DFT results

At the r2SCAN level, Mn5Ga [C2/m] shows a volume of 14.6 Å³ per atom.
According to HSE06, La7Cu16InO32 [C2] has a volume of 11.8 Å³ per atom.
At the r²SCAN+rVV10 level, orthorhombic Sb2Se3 [Pnma] shows a volume of 27.8 Å³ per atom. Measurements on it find a volume of 26.92 Å³/atom (diffraction).
At the r2SCAN level, La2Al3Si [P6/mmm] shows a volume of 24.4 Å³ per atom.
According to r2SCAN, Ti3C2 MXene [P63/mmc] has a volume of 12.3 Å³ per atom.
At the rev-vdW-DF2 level, InGeTe3 [P-31m] shows a volume of 31.9 Å³ per atom.
At the r2SCAN level, Y4Ni2C5 [Pmm2] shows a volume of 14.2 Å³ per atom.
At the r2SCAN level, GaCrO3 [R-3] shows a volume of 9.7 Å³ per atom.
According to HSE06, ThTaN3 [Pnma] has a volume of 13.0 Å³ per atom.
According to r2SCAN, V2Rh5Si [Pbam] has a volume of 13.3 Å³ per atom.
At the r²SCAN+rVV10 level, Rb2Pb2Te3 [I213] shows a volume of 38.7 Å³ per atom.
According to r2SCAN, Sr2ErBiO6 [P21/c] has a volume of 14.7 Å³ per atom.